PBEsol gives anglesite (PbSO4) (Pnma) a lattice parameter a of 8.426 angstrom, a b of 5.395 angstrom and a unit cell dimension c of 6.962 angstrom. When PbSO4 (Pnma) is measured, a = 8.48 Å (synchrotron powder XRD, on the paper's own axes). LAK gives MnGeP₂ (I-42d) a lattice parameter a of 5.664 angstrom and a unit cell dimension c of 10.801 angstrom. vdW-DF3-opt2 predicts that rock-salt YN (Fm-3m) has a lattice parameter a of 4.878 angstrom. When it is measured, a = 4.877 Å (NaCl type, 296 K). HSE06+D3 gives Bi₂MnTe₄ (R-3m) (remark: D3 may have made this false) a lattice parameter a of 4.253 angstrom and a unit cell dimension c of 39.992 angstrom. Measurements on it find a = 4.309, c = 40.679 Å (10 K, neutron powder diffraction). B3LYP predicts that WCl₄ (C2/m) has a lattice parameter a of 18.130 angstrom, a b of 6.558 angstrom, a unit cell dimension c of 11.978 angstrom and a unit-cell angle β of 131.51 °. As measured, WCl4 (C2/m) has a = 11.782, b = 6.475, c = 8.062 Å (single crystal, single-crystal X-ray diffraction, on the paper's own axes). BEEF-vdW predicts that hexagonal Pd₂Ge (P-62m) has a lattice parameter a of 6.859 angstrom and a unit cell dimension c of 3.477 angstrom. When Pd2Ge (P-62m) is measured, a = 6.712, c = 3.408 Å (Fe2P type). r²SCAN+rVV10 predicts that double perovskite La₂MgTiO₆ has a lattice parameter a of 5.545 angstrom, a b of 5.562 angstrom, a unit cell dimension c of 9.595 angstrom and a unit-cell angle β of 125.22 °. When La2MgTiO6 (P21/c) is measured, a = 5.564 Å (powder XRD, on the paper's own axes). revTPSS predicts that AlB2-type TiB₂ has a lattice parameter a of 3.020 angstrom and a unit cell dimension c of 3.193 angstrom. Experimentally, it has a = 3.028, c = 3.228 Å. PBE gives inverse Heusler Fe₂CoGa a lattice parameter a of 5.730 angstrom. HSE06+D3 gives gamma-InSe a lattice parameter a of 3.983 angstrom and a unit cell dimension c of 24.555 angstrom. When it is measured, a = 4.015 Å (rhombohedral). LAK gives Sc₅Si₃ (P6₃/mcm) a lattice parameter a of 7.917 angstrom and a unit cell dimension c of 5.844 angstrom. Experimentally, it has a = 7.861, c = 5.812 Å (Mn5Si3 type). optB86b-vdW gives CoS₂ (Pa-3) a lattice parameter a of 5.476 angstrom. In experiments on it, a = 5.535 Å. rev-vdW-DF2 predicts that cubic perovskite BaSnO₃ has a lattice parameter a of 4.147 angstrom. Measurements on it find a = 4.108 Å (cubic perovskite). LAK gives chalcopyrite CdSnAs₂ a lattice parameter a of 6.271 angstrom and a unit cell dimension c of 12.268 angstrom. In the lab, it shows a = 6.094, c = 11.918 Å (chalcopyrite, x-ray diffraction). vdW-DF3-opt2 predicts that ε-Cu₃Sn (Cmcm) has a lattice parameter a of 5.528 angstrom, a b of 48.373 angstrom and a unit cell dimension c of 4.279 angstrom. Experiment gives Cu3Sn (Cmcm) a = 5.52, b = 47.79, c = 4.333 Å (293 K, diffraction, on the paper's own axes). r2SCAN predicts that L12 Cu₃Au (Pm-3m) has a lattice parameter a of 3.734 angstrom. In the lab, it shows a = 3.749 Å (AuCu3 I type (L1_2)). PBE+D3 predicts that orthorhombic CaZrO₃ has a lattice parameter a of 5.769 angstrom, a b of 8.008 angstrom and a unit cell dimension c of 5.573 angstrom. In experiments on CaZrO3 (Pnma), a = 4.02 Å (perovskite, on the paper's own axes). vdW-DF3-opt2 gives ThOSe (P4/nmm) a lattice parameter a of 4.023 angstrom and a unit cell dimension c of 7.042 angstrom. When ThOSe (P4/nmm) is measured, a = 4.038, c = 7.03 Å (PbFCl type). optB86b-vdW gives NaInSe2 (R-3m) a lattice parameter a of 4.004 angstrom and a unit cell dimension c of 20.905 angstrom. Experiment gives it a = 3.972, c = 20.89 Å (CsCl2I type). vdW-DF3-opt2 gives TlHgCl₃ (Pnma) a lattice parameter a of 8.992 angstrom, a b of 4.296 angstrom and a unit cell dimension c of 14.080 angstrom. In the lab, it shows a = 9.16, b = 4.355, c = 14.04 Å (powder X-ray diffraction, on the paper's own axes). HSE06 gives K₂B₄O₇ (P-1) a lattice parameter a of 6.507 angstrom, a b of 9.698 angstrom, a unit cell dimension c of 10.431 angstrom, a lattice angle α of 89.20 °, a unit-cell angle β of 77.40 ° and a lattice angle γ of 78.91 °. r²SCAN+D4 predicts that Ta2AlC MAX phase (P63/mmc) has a lattice parameter a of 3.070 angstrom and a unit cell dimension c of 13.907 angstrom. When it is measured, a = 3.07, c = 13.8 Å (MAX phase). BEEF-vdW predicts that orthorhombic FeSe₂ has a lattice parameter a of 4.843 angstrom, a b of 5.827 angstrom and a unit cell dimension c of 3.622 angstrom. As measured, it has a = 4.801, b = 5.787, c = 3.586 Å (single crystal, on the paper's own axes). r²SCAN+D4 gives rutile-type OsO₂ a lattice parameter a of 4.458 angstrom and a unit cell dimension c of 3.191 angstrom. When it is measured, a = 4.51, c = 3.19 Å (tetragonal).